First-principles data

CeBiTe [P4/nmm] | BEEF-vdW | total magnetic moment per atom: 0.27 μ_B/atom
NbHfPt2Se8 [C2/m, No. 12], lattice parameters set to NbHfPt2S8 values | r²SCAN+SOC | electronic DOS in a window of about ±0.4 eV centered on the Fermi energy: 0.280 states/eV per atom
DyFe3B2 [P6/mmm, No. 191], sheared by +2.25% between the [11-20] and [0001] axes | r2SCAN meta-GGA (remark: doubtful: a reported test of magnetic order or of stability may not show what is said of it) | total magnetic moment per atom: 1.52 μ_B/atom
Ga6BN2As5 [Cm, No. 8] | PET-OMat-S (machine-learned potential) | ΔHf: -0.14 eV per atom
SrLa2Zn3Ag3 [P-62m] | DFT (PBEsol) | mean atomic volume: 23.3 Å^3/atom
Sn2Re2STe7 [P3m1, No. 156] | HSE06 hybrid DFT | electronic DOS in a window of about ±0.4 eV centered on the Fermi energy: 0.436 states/eV per atom
PdCu2Al [P4/mmm, No. 123] | SCAN+rVV10 | mean atomic volume: 12.6 Å^3/atom
TiAg [Imma] | PET-OMat-S (machine-learned potential) | mean atomic volume: 17.4 Å^3/atom [measured: TiAg (P4/mmm): volume = 17.17 Å³/atom (diffraction)]
AgIn6Bi [P4/mmm, No. 123] | HSE06 hybrid DFT | mean atomic volume: 26.1 Å^3/atom
Hf4TiV [Amm2, No. 38] | N12 | total magnetic moment per atom: 0.25 μ_B/atom
HfZr2PdNi3As4 [Pm, No. 6] | DFT (PBEsol) | mean atomic volume: 16.1 Å^3/atom
GaAl2Bi3 [P3m1] | DFT (PBEsol) | VRH shear modulus G: 21.78 GPa | E_VRH: 55.99 GPa | elastic modulus C11: 76.87 GPa | elastic modulus C12: 31.38 GPa | elastic modulus C13: 21.03 GPa | elastic modulus C33: 90.41 GPa
Mg2Zn2STe3 [R3m, No. 160] | PET-OMat-S (machine-learned potential) | ΔHf: -0.69 eV per atom
Sr3Zn4Si2 [C2/m, No. 12] | PBEsol+D3(BJ) | electronic DOS in a window of about ±0.2 eV centered on the Fermi energy: 0.480 states/eV per atom
Sr3Bi2 (tristrontium dibismuthide) [R-3c, No. 167] | MS1 | direction-averaged hole mass mh (harmonic mean): 0.300 m₀
TiMo2SiN2 [P4mm, No. 99], lattice parameters set to CrMo2SiN2 values | HSE06 hybrid DFT | electronic DOS in a window of about ±0.2 eV centered on the Fermi energy: 0.532 states/eV per atom
AlGeTaO6 [P4_2nm, No. 102] | revPBE0 | theoretical lowest direct band-gap energy E_dir: 4.512 eV
GaAlO3 [Pnma], on the lattice of ScAlO3 | DFT (PBEsol) | median photon energy of the optical transitions: 9.337 eV
VBAsO [P4/nmm, No. 129] | r2SCAN meta-GGA | electronic DOS in a window of about ±0.2 eV centered on the Fermi energy: 0.320 states/eV per atom | spin polarization near the Fermi level: 82.81 % | highest spin magnetic moment among all atomic sites: 2.341 μB
Ti4C2TeSe [P-6m2, No. 187] | HSE06 hybrid DFT | ΔHf: -1.05 eV per atom
BaSr4Sc [Amm2] | PET-OMat-S (machine-learned potential) (remark: without LO-TO splitting) | highest Γ-point phonon frequency: 103 cm⁻¹
PbTiH4 [R-3m, No. 166] | HISS | electronic DOS in a window of about ±0.2 eV centered on the Fermi energy: 0.209 states/eV per atom
H2VO3 [C2/c], spins ferromagnetic | r²SCAN+D3(BJ) | highest spin magnetic moment among all atomic sites: 1.064 μB
Rb2KNbO4 [I-42m, No. 121] | SevenNet-0+D3(BJ) (machine-learned potential) | elastic modulus C44: 6.07 GPa | Poisson's ratio νH in the Hill approximation: 0.398 | longitudinal acoustic velocity (polycrystalline average): 3.486 km/s | isotropic aggregate VS: 1.436 km/s | Debye temperature from elastic constants: 169.6 K
V3IrN [Pm-3m, No. 221] | DFT (PBEsol) (remark: without LO-TO splitting) | highest Γ-point phonon frequency: 741 cm⁻¹
Pd2NiSiGe2 [P-4m2] | DFT-LDA (remark: doubtful: it includes the strain energy of another functional's geometry) | ΔHf: -0.35 eV per atom
Rh5Cu3 [Cmmm] | HSE06 hybrid DFT | ΔHf: 0.11 eV per atom
In5GaAs2Sb4 [Cm] | PET-OMat-S (machine-learned potential) | minimum optical phonon frequency ω_min at the Γ point (imaginary modes negative): 31.30 cm⁻¹
LiHg2AlSe4 [I-4] | WC (remark: without LO-TO splitting) | highest Γ-point phonon frequency: 383 cm⁻¹
Pd2CoNiSb8 [P-1, No. 2], -0.75% (001) biaxial strain | r2SCAN meta-GGA | lattice parameter along the a axis: 6.299 Å | lattice parameter b: 6.356 Å | unit-cell edge length c: 6.440 Å | volumetric mass density: 8.404 g/cc | average nearest-neighbor distance ⟨dNN⟩: 2.558 Å | shortest bond length from Sb to its first coordination sphere: 2.507 Å
ordered Hg0.2Cd0.8S [I-4, No. 82] | Stillinger-Weber (force field) | VRH shear modulus G: 37.69 GPa | E_VRH: 94.13 GPa | elastic modulus C11: 108.0 GPa | elastic modulus C12: 37.57 GPa | elastic modulus C13: 41.77 GPa | elastic modulus C33: 103.9 GPa
GeH4 (germanium tetrahydride) [I-43m, No. 217] | RPA@r²SCAN | ΔHf: 0.11 eV per atom